| Crystal | Symmetry | System | Theory | Result | expt. |
|---|---|---|---|---|---|
| Pt2Ga3 | P-3m1 | on the lattice of Pt2Al3 | r²SCAN | D(E) averaged from about 0.2 eV below to about 0.2 eV above E_F 0.217 states/eV per atom; direction-averaged ω_p 5.591 eV; ab-plane unscreened plasma frequency 6.168 eV; Drude plasma energy ħω_p along the c axis 4.203 eV; ρ × λ (directional average) 15.28 10⁻¹⁶ Ω m²; ab-plane ρ × λ 12.79 10⁻¹⁶ Ω m² | - |
| CaIrSi3 | I4mm | - | PW91 | D(E) averaged from about 0.2 eV below to about 0.2 eV above E_F 0.374 states/eV per atom | - |
| cubic Li2AgAl | No. 216 | - | rSCAN | D(E) averaged from about 0.2 eV below to about 0.2 eV above E_F 0.309 states/eV per atom; Fermi velocity averaged over the Fermi surface 10.49 10⁵ m/s | - |
| tetragonal HfTaC2 | No. 123 | - | r²SCAN | D(E) averaged from about 0.2 eV below to about 0.2 eV above E_F 0.253 states/eV per atom; Fermi velocity averaged over the Fermi surface 8.451 10⁵ m/s; Hill-averaged shear modulus G_H 220.6 GPa; Young's modulus E in the Hill approximation 528.2 GPa; second-order elastic constant C11 570.2 GPa; second-order elastic constant C12 173.6 GPa | HfTaC2 (alloy, Fm-3m): Young's modulus 559.3 GPa |
| cubic ZrNi2Al | No. 225 | - | LDA | D(E) averaged from about 0.2 eV below to about 0.2 eV above E_F 0.782 states/eV per atom; Fermi velocity averaged over the Fermi surface 3.416 10⁵ m/s | - |
| niccolite (NiAs) | - | - | PBE | D(E) averaged from about 0.2 eV below to about 0.2 eV above E_F 0.587 states/eV per atom; Fermi velocity averaged over the Fermi surface 5.615 10⁵ m/s | - |
| trigonal ordered W0.5Mo0.5N | No. 156 | - | r²SCAN | D(E) averaged from about 0.2 eV below to about 0.2 eV above E_F 0.627 states/eV per atom; Fermi velocity averaged over the Fermi surface 3.781 10⁵ m/s; direction-averaged ω_p 5.202 eV; ab-plane unscreened plasma frequency 4.569 eV; Drude plasma energy ħω_p along the c axis 6.279 eV; ρ × λ (directional average) 9.074 10⁻¹⁶ Ω m² | - |
| δ′-NbN | - | - | PBE | D(E) averaged from about 0.2 eV below to about 0.2 eV above E_F 0.206 states/eV per atom; Fermi velocity averaged over the Fermi surface 4.485 10⁵ m/s | - |
| damiaoite (PtIn2) | - | - | PBE | D(E) averaged from about 0.2 eV below to about 0.2 eV above E_F 0.375 states/eV per atom; Fermi velocity averaged over the Fermi surface 11.45 10⁵ m/s | - |
| orthorhombic CaSn | No. 63 | - | r²SCAN | D(E) averaged from about 0.2 eV below to about 0.2 eV above E_F 0.422 states/eV per atom; direction-averaged ω_p 2.923 eV; ρ × λ (directional average) 31.68 10⁻¹⁶ Ω m² | - |
| tetragonal RuO2 | No. 136 | under biaxial strain of -1.5% in the (001) plane | r²SCAN | D(E) averaged from about 0.2 eV below to about 0.2 eV above E_F 0.450 states/eV per atom; elastic strain energy 6.683 meV per atom; average in-plane stress (σ_xx + σ_yy)/2 (tensile > 0) -7.139 GPa | - |
| hexagonal SrMgSi | No. 187 | in the unit cell of SrAlSi | PBE | D(E) averaged from about 0.2 eV below to about 0.2 eV above E_F 0.392 states/eV per atom; Fermi velocity averaged over the Fermi surface 3.128 10⁵ m/s | - |